Calculated properties

Within DFT (PBEsol), RuPt (P4/nmm) is found to have a volume per atom of 14.2 Å³ per atom. Within HSE06 hybrid DFT, BVO4 (I-4) is found to have a volume per atom of 14.6 Å³ per atom. In4AsSb3 (P-4m2) was studied in TM, where its volume per atom equals 32.8 Å³ per atom. Within WC, magnesite (magnesium carbonate) (R-3c) (+0.75% biaxial strain in the (0001) plane) is found to have a volume per atom of 9.5 Å³ per atom. In the lab, unstrained MgCO3 (R-3c) shows a volume of 9.31 Å³/atom (297 K, diffraction). CaAlGeH (P3m1) was studied in SevenNet-l3i5 (machine-learned potential), where its volume per atom equals 18.1 Å³ per atom. MgSc2SnO6 (R3) was studied in DFT (PBEsol), where its volume per atom equals 11.4 Å³ per atom. Ba3Se2Te (P-3m1) was studied in DFT (PBEsol), where its volume per atom equals 37.4 Å³ per atom. ZrTiC2 (Pmmn) was studied in DFT (PBEsol), where its volume per atom equals 11.4 Å³ per atom. Within r2SCAN meta-GGA, Hf4SbC2As (P-6m2) is found to have a volume per atom of 16.6 Å³ per atom. BaSr2Bi2 (P-3m1) was studied in DFT (PBEsol), where its volume per atom equals 41.1 Å³ per atom. Within HSE06 hybrid DFT, WGaAl2 (I4/mmm) is found to have a volume per atom of 14.9 Å³ per atom. Within N12, In3BP3Sb (P3m1) is found to have a volume per atom of 23.4 Å³ per atom.